Calculated properties

- CdHgSe2 [No. 160]: Stillinger-Weber (force field) cell volume per atom 27.9 Å³/atom
- LuScAl2O6 [No. 44]: DFT-PBEsol cell volume per atom 9.7 Å³/atom
- Si5C4Ge [No. 82], -1% biaxial strain in the (001) plane: DFT-PBE cell volume per atom 12.1 Å³/atom
- GeSi2O6 [No. 21], +2% biaxial strain in the (010) plane: DFT-PBEsol cell volume per atom 14.9 Å³/atom
- In2Ga5P7 [No. 160], +0.75% biaxial strain in the (0001) plane: PET-OMat-S (machine-learned potential) cell volume per atom 22.7 Å³/atom
- LaBiAl2O6 [No. 155]: r2SCAN+D3(BJ)-ATM cell volume per atom 10.8 Å³/atom
- Pd2Si [No. 225]: DFT-PBE cell volume per atom 15.7 Å³/atom; vs measured: Pd2Si (P-62m): volume = 13.94 Å³/atom (diffraction)
- Hf3ZrN2 [No. 38], at 20 GPa: TPSS cell volume per atom 14.3 Å³/atom
- AlB2P3 [No. 63], at 1 GPa: DFT (LDA) cell volume per atom 16.6 Å³/atom
- elpasolite Cs2NaYCl6: DFT (r2SCAN) cell volume per atom 30.8 Å³/atom; vs measured: volume = 30.97 Å³/atom (diffraction)
- Ba2HfTe4 [I4/mmm]: RPBE cell volume per atom 39.8 Å³/atom
- MgCu2SnTe4 [No. 82], -1.5% uniaxial strain along [001]: DFT-PBEsol cell volume per atom 29.1 Å³/atom
- tetragonal BaTiO3: DFT-PBE cell volume per atom 13.3 Å³/atom; vs measured: volume = 12.85 Å³/atom (diffraction)
- white tin (Sn), +1% biaxial strain in the (001) plane: PET-OMat-S (machine-learned potential) cell volume per atom 29.0 Å³/atom; vs measured: unstrained Sn (I41/amd): volume = 27.05 Å³/atom (diffraction)
- K2TaCl6 [No. 225], +3% uniaxial strain along [110]: PET-MAD-S 1.6 (machine-learned potential) cell volume per atom 27.3 Å³/atom; vs measured: unstrained K2TaCl6 (Fm-3m): volume = 27.72 Å³/atom (293 K, diffraction)
- GeSi2 [P-3m1], -1% biaxial strain in the (0001) plane: GFN1-xTB (tight binding) cell volume per atom 22.4 Å³/atom
- Ti2Ag [No. 194]: DFT (r2SCAN) (remark: doubtful) cell volume per atom 17.5 Å³/atom
- FeMn [No. 221]: DFT-PBE cell volume per atom 11.1 Å³/atom
- CuAu-I AlInAs2, +0.8% uniaxial strain along [110]: PBEsol+D3 cell volume per atom 24.9 Å³/atom
- auricupride (AuCu3): PET-OMAD-S (machine-learned potential) cell volume per atom 12.8 Å³/atom; vs measured: volume = 13.08 Å³/atom (diffraction)
- CdMnTe2 [P3m1], at 1.5 GPa: DFT-PBEsol cell volume per atom 31.0 Å³/atom
- Ta3Nb2VN6 [No. 174]: DFT-PBEsol cell volume per atom 11.0 Å³/atom
- Pd [Fm-3m]: DFT (r2SCAN) cell volume per atom 15.0 Å³/atom; vs measured: volume = 14.75 Å³/atom (diffraction)
- CdZn2HgSe2Te2 [No. 35]: DFT-PBE cell volume per atom 29.7 Å³/atom